Au (Im-3m) by EAM (force field) → cell volume per atom 17.3 Å³ per atom [experiment: Au (Fm-3m): volume 16.96 Å³/atom (diffraction)]
zinc-blende CdS by PBE+D3 → cell volume per atom 25.6 Å³ per atom [experiment: volume 24.81 Å³/atom (diffraction)]
HgZnO2 (Cmmm) by DFT (LDA) → cell volume per atom 14.6 Å³ per atom
Na3Li3CdBr8 (C2/m), -1.5% biaxial strain in the (100) plane by DFT-PBEsol → cell volume per atom 24.2 Å³ per atom
BaTe3 (P-421m), +2.4% uniaxial strain along [100] by DFT-PBE → cell volume per atom 36.1 Å³ per atom
ScInGaN3 (Imm2), -2.4% biaxial strain in the (001) plane by DFT-PBEsol → cell volume per atom 13.4 Å³ per atom
ReNCl4 (I4) by rev-vdW-DF2 → cell volume per atom 22.4 Å³ per atom
Al9Co2Eu (P6/mmm, hexagonal), 5 GPa by DFT-PBE → cell volume per atom 16.5 Å³ per atom [experiment: Al9Co2Eu (P6/mmm) at ambient pressure: volume 17.40 Å³/atom (293 K, diffraction)]
rutile TiO2, -3% isotropic strain within the (100) plane by rigid-ion Morse (force field) → cell volume per atom 10.1 Å³ per atom [experiment: unstrained TiO2 (P42/mnm): volume 10.41 Å³/atom (diffraction)]
CuSiP2 (I-42d, tetragonal), +1.2% isotropic strain within the (001) plane by DFT-PBE → cell volume per atom 18.4 Å³ per atom
AuCoFeCu (Pmm2, orthorhombic), -0.8% isotropic strain within the (001) plane by EAM (force field) → cell volume per atom 12.7 Å³ per atom
fluorite-type SnO2 (Fm-3m) by vdW-DF-cx → cell volume per atom 11.4 Å³ per atom [experiment: SnO2 (P42/mnm): volume 11.91 Å³/atom (diffraction)]
Pd2BaSb2 (P4/mmm, tetragonal) by PET-OMat-S (machine-learned potential) → cell volume per atom 25.9 Å³ per atom
Sc3BN4 (P3m1, trigonal) by SevenNet-0 (machine-learned potential) → cell volume per atom 12.7 Å³ per atom
Sr7CaTi8O24 (Pm-3m), +1% biaxial strain in the (111) plane by PET-OMat-S (machine-learned potential) → cell volume per atom 12.4 Å³ per atom
ZrCdAu6Se6 (R3, rhombohedral), 2 GPa by DFT-PBEsol → cell volume per atom 21.9 Å³ per atom
MnCsI3 (P6_3/mmc, hexagonal), +3% isotropic strain within the (0001) plane by MACE-MPA-0 (machine-learned potential) → cell volume per atom 44.9 Å³ per atom [experiment: unstrained MnCsI3 (P63/mmc): volume 40.42 Å³/atom (diffraction)]
AlTi3Ge2 (P6_3/mmc, hexagonal) by PET-MAD-S 1.6 (machine-learned potential) → cell volume per atom 17.7 Å³ per atom
RbGeBrI2 (Cm, monoclinic), uniaxial strain ε = +1.2% along [001] by DFT-PBEsol → cell volume per atom 39.1 Å³ per atom
Li4WO4 (I4/m) by PET-OMat-S (machine-learned potential) → cell volume per atom 10.7 Å³ per atom
Hg2AsF (R3m, rhombohedral), 2 GPa by DFT-PBE → cell volume per atom 24.6 Å³ per atom
hcp Cu (P6_3/mmc, hexagonal), starting from hexagonal close packing by PET-MAD-S 1.6 (machine-learned potential) → cell volume per atom 11.5 Å³ per atom [experiment: Cu (Fm-3m): volume 11.81 Å³/atom (diffraction)]
ZrSi5C5Sn (Cm, monoclinic) by DFT-PBEsol → cell volume per atom 13.4 Å³ per atom
Cd2SeTe (P3m1, trigonal), uniaxial strain ε = -1% along [1-100] by PET-OMAD-S (machine-learned potential) → cell volume per atom 31.1 Å³ per atom